Simulation summary

PBE0 predicts that InGaS3 [R3c] has a calculated smallest direct gap of 2.127 eV. As measured, InGaS3 (P61) has a band gap of 2.73 eV (imaging spectroscopic ellipsometry).

DFT (PBE) gives monoclinic CaSr2TeO6 [C2/m, #12] a calculated smallest direct gap of 3.421 eV.

HSE06@PBE predicts that Ge2SbAsS5 [P3m1] has a calculated smallest direct gap of 0.756 eV.

DFT (PBE) gives trigonal W2SSe3 [P3m1, #156] ((0001) plane strained biaxially by -3.6%) a calculated smallest direct gap of 1.531 eV.

DFT (PBEsol) gives Au2BiGaO4 [P-3m1] a calculated smallest direct gap of 1.000 eV.

DFT (PBE) gives ScYO3 [C2/m] a calculated smallest direct gap of 3.846 eV.

DFT (PBE) gives trigonal In2PAs [P3m1, #156] a calculated smallest direct gap of 0.206 eV.

hybrid DFT (HSE06) gives tetragonal PZT 50/50 [P4/mmm, #123] (using the Ba2ZrTiO6 cell parameters) a calculated smallest direct gap of 3.346 eV.

PBE+D4 predicts that orthorhombic arsenic trioxide [Pccn, #56] has a calculated smallest direct gap of 2.924 eV. Experimentally, As2O3 (monoclinic, P21/c) has a band gap of 4.0 eV.

HSE06@PBE gives trigonal AlGa2N3 [P3m1, #156] a calculated smallest direct gap of 3.763 eV. In the lab, AlGa2N3 (alloy, P63mc) shows a band gap of 4.09 eV (film, photoluminescence peak).

WC gives trigonal ZnCdSSe [P3m1, #156] a calculated smallest direct gap of 0.600 eV. When Cd0.5Zn0.5S0.5Se0.5 (wurtzite, P63mc) is measured, the band gap is 2.45 eV (film, 300 K, optical transmission).

HSE06@PBE gives SiO2 [Fd-3m] a calculated smallest direct gap of 7.218 eV. In the lab, SiO2 (P42/mnm) shows an optical gap of 8.75 eV (single crystal, 290 K, optical absorption threshold).

DFT-LDA gives AgLaNCl [R3m] (+2% biaxial strain in the (0001) plane) a calculated smallest direct gap of 2.340 eV.

DFT-LDA gives tetragonal yttrium tantalate [P-4m2, #115] a calculated smallest direct gap of 2.760 eV. When YTaO4 (C2/c) is measured, the band gap is 5.0 eV (transmittance).

GW (G0W0 from PBEsol) predicts that tetragonal GaSc2N3 [I4/mmm, #139] (-3.6% [001] uniaxial strain) has a calculated smallest direct gap of 1.476 eV.

DFT-LDA predicts that monoclinic InSc3N4 [P2_1/m, #11] has a calculated smallest direct gap of 0.803 eV.

WC gives wurtzite aluminum phosphide [P6_3mc, #186] a calculated smallest direct gap of 2.329 eV. In the lab, AlP (F-43m) shows a smallest direct gap of 3.6 eV (298 K, at zone centre).

DFT (PBE) predicts that tetragonal sodium tetrafluoroaurate [I4/mcm, #140] (+2% biaxial strain parallel to (110), zero out-of-plane strain) has a calculated smallest direct gap of 2.099 eV.

DFT (PBE) gives monoclinic YInScN3 [C2/m, #12] a calculated smallest direct gap of 1.061 eV.

HSE06@PBE predicts that monoclinic hafnium diselenide [P2_1/c, #14] ((100) plane strained biaxially by +2%) has a calculated smallest direct gap of 1.687 eV. When unstrained HfSe2 (1T, P-3m1) is measured, the smallest direct gap is 2.02 eV (reflectivity).

HSE03 predicts that trigonal Al2InAs2P [P3m1, #156] has a calculated smallest direct gap of 1.469 eV.

HSE06@PBE gives AlBN2 [P3m1] (-2.4% biaxial strain in the (0001) plane) a calculated smallest direct gap of 6.611 eV.

DFT (PBEsol) predicts that AgInI2 [I4/mcm] (+1% biaxial strain in the (110) plane) has a calculated smallest direct gap of 0.476 eV.

DFT (PBEsol) gives cubic ZrHfCaSrO6 [F-43m, #216] a calculated smallest direct gap of 3.504 eV.